Crystal, Space group, Theory, Volume [Å³/atom], experiment
V3O7, P1, r²SCAN+U, 11.6, -
AlBr7Pt2, P-1, r²SCAN+D4, 30.9, -
EuIr2P2, P4/nmm, r²SCAN, 16.5, -
NaBeSb, P63/mmc, r²SCAN, 23.1, volume = 23.10 Å³/atom (diffraction)
Cs2AgBSe4, C2, r²SCAN+rVV10, 32.3, -
B2Ca2Ni5, R-3m, r²SCAN, 12.5, -
Cl8OOs2, P-1, HSE06+D3, 23.4, -
Cl6CsSb, C2/c, GGA-PBE, 34.5, -
BaK2MgSb2, Pmc2_1, HSE, 36.0, -
InRu2W, Fm-3m, r²SCAN, 15.6, -
Gd3Ni2, R-3, r²SCAN, 22.9, "Gd3Ni2 (C2/m): volume = 23.18 Å³/atom (293 K, diffraction)"
AlFLi6MoO7, F-43m, r²SCAN, 7.7, -
AsBa3N, Pnma, r²SCAN+rVV10, 30.9, -
CsTaS3, P63/mmc, HSE, 29.1, -
LiAlS2, I-42d, r²SCAN, 19.8, -
Cl4Mo, P2/c, r²SCAN+U+rVV10, 25.1, -
LaInS3, Pnma, GGA-PBE, 22.4, -
Au4P2S6, P-1, GGA-PBE, 28.5, -
Sm6Mo5Te28, Cm, r²SCAN, 30.4, -
MgO4Ta2, Pnnm, r²SCAN, 11.1, -
CsRuSe2, C2/m, r²SCAN, 32.2, -
Fe2Ni2H, P4/mmm, GGA-PBE, 9.5, -
RbGd3O4F2, P21/m, HSE, 16.3, -
NiBC3N3, Imma, r²SCAN, 10.8, -